Computed values

HSE06+D3(BJ) predicts that Zr2SnS5Se (space group P3m1, No. 156) (P = 3 GPa) (remark: without LO-TO splitting) has a highest optical phonon frequency at Γ of 384 cm-1. r²SCAN gives BaB2GeO6 (space group R-3, No. 148) (uniaxially strained by +1.5% along [0001]) (remark: without LO-TO splitting) a highest optical phonon frequency at Γ of 1239 cm-1. GGA-PBEsol predicts that Sr4Sb2O (space group I4mm, No. 107) (uniaxially strained by +2% along [001], zero transverse strain) (remark: without LO-TO splitting) has a highest optical phonon frequency at Γ of 285 cm-1. rVV10 predicts that berndtite (tin disulfide) (space group P-3m1, No. 164) (shear strain of +0.75% between the [0001] and [11-20] directions) (remark: without LO-TO splitting) has a highest optical phonon frequency at Γ of 313 cm-1. As measured, unstrained SnS2 (P-3m1) has a highest zone-centre phonon of 339 cm⁻¹ (single crystal, room-temperature far-infrared reflectivity). LDA gives CuH2N (space group P-421m, No. 113) (remark: doubtful: it relaxed to a cell whose proportions differ from the given one's by over 8%; without LO-TO splitting) a highest optical phonon frequency at Γ of 3052 cm-1. r²SCAN predicts that V2MnFe intermetallic (space group Fm-3m, No. 225) (remark: doubtful; without LO-TO splitting) has a highest optical phonon frequency at Γ of 288 cm-1. r²SCAN gives InAl4As2Sb3 (space group Cm, No. 8) (uniaxially strained by +1% along [010]) (remark: without LO-TO splitting) a highest optical phonon frequency at Γ of 341 cm-1. r²SCAN gives AlBAs2 (space group R3m, No. 160) (remark: without LO-TO splitting) a highest optical phonon frequency at Γ of 638 cm-1. r²SCAN predicts that InAl3N2P2 (space group Cm) (remark: without LO-TO splitting) has a highest optical phonon frequency at Γ of 533 cm-1. PET-OMat-S (machine-learned potential) gives Al8PAs7 (space group R3m) (remark: without LO-TO splitting) a highest optical phonon frequency at Γ of 430 cm-1. GFN1-xTB (tight binding) predicts that Al6P3As2Sb (space group P3m1, No. 156) (remark: without LO-TO splitting) has a highest optical phonon frequency at Γ of 462 cm-1. r²SCAN gives KNa2Au3SbP (space group R3m) (-1.6% biaxial strain in the (0001) plane) (remark: without LO-TO splitting) a highest optical phonon frequency at Γ of 326 cm-1. r²SCAN predicts that spinel GeSi2N4 (P = 7.5 GPa) (remark: without LO-TO splitting) has a highest optical phonon frequency at Γ of 988 cm-1. LDA gives Mg2In2S2Se3 (space group P-3m1, No. 164) (remark: without LO-TO splitting) a highest optical phonon frequency at Γ of 390 cm-1. r²SCAN predicts that Al3AsSb2 (space group I-4m2, No. 119) (remark: without LO-TO splitting) has a highest optical phonon frequency at Γ of 357 cm-1. r²SCAN predicts that PdSn2 intermetallic (space group Fm-3m, No. 225) (uniaxially strained by +3% along [001]) (remark: without LO-TO splitting) has a highest optical phonon frequency at Γ of 138 cm-1. LDA gives lead calcium sulfide (Pb2CaS3) (space group P-3m1, No. 164) (remark: without LO-TO splitting) a highest optical phonon frequency at Γ of 271 cm-1. GGA-PBEsol gives CaZrBi2 (space group R-3m) (+2.4% uniaxial strain along [1-100], other dimensions held) (remark: without LO-TO splitting) a highest optical phonon frequency at Γ of 176 cm-1. optB88-vdW predicts that NiAs-type SnCu (shear strain of +4.5% between the [0001] and [11-20] directions) (remark: without LO-TO splitting) has a highest optical phonon frequency at Γ of 193 cm-1. LDA predicts that RuO4 (ruthenium tetroxide) (space group I-42m, No. 121) (P = 3 GPa) (remark: without LO-TO splitting) has a highest optical phonon frequency at Γ of 971 cm-1. LDA predicts that CdYAsSe (space group R3m, No. 160) (remark: without LO-TO splitting) has a highest optical phonon frequency at Γ of 232 cm-1. HSE gives HfZrCo2Zn intermetallic (space group Imm2, No. 44) (remark: without LO-TO splitting) a highest optical phonon frequency at Γ of 255 cm-1. r²SCAN predicts that Ca4SiGe (space group R-3m, No. 166) (remark: without LO-TO splitting) has a highest optical phonon frequency at Γ of 237 cm-1. HSE predicts that MgYPt4 intermetallic (space group F-43m, No. 216) (remark: without LO-TO splitting) has a highest optical phonon frequency at Γ of 251 cm-1. MACE-MPA-0 (machine-learned potential) predicts that RhNi2Mg3 intermetallic (space group P4/mmm, No. 123) (remark: without LO-TO splitting) has a highest optical phonon frequency at Γ of 284 cm-1. HSE predicts that SrMgAg5 intermetallic (space group I-4m2, No. 119) (remark: without LO-TO splitting) has a highest optical phonon frequency at Γ of 247 cm-1. r²SCAN predicts that Na2CaSnSTe3 (space group Cm, No. 8) (under biaxial strain of +3% in the (100) plane, other dimensions fixed) (remark: without LO-TO splitting) has a highest optical phonon frequency at Γ of 300 cm-1. r2SCAN+D3(BJ) predicts that hafnium tin sulfide (Hf2Sn3S10) (space group P-3m1, No. 164) (shear strain of +3.6% between the [11-20] and [0001] directions) (remark: without LO-TO splitting) has a highest optical phonon frequency at Γ of 366 cm-1. PET-OMat-S (machine-learned potential) gives Ga3AsBi2 (space group Cmc21, No. 36) (remark: without LO-TO splitting) a highest optical phonon frequency at Γ of 224 cm-1. optPBE-vdW gives rubidium zinc phosphide (RbZnP) (space group P4/nmm, No. 129) (remark: without LO-TO splitting) a highest optical phonon frequency at Γ of 257 cm-1. r²SCAN gives Mg2Zn3SSe4 (space group R3m, No. 160) (remark: without LO-TO splitting) a highest optical phonon frequency at Γ of 354 cm-1. PET-OMAD-S (machine-learned potential) gives Nb2H (space group C222) (remark: without LO-TO splitting) a highest optical phonon frequency at Γ of 1362 cm-1.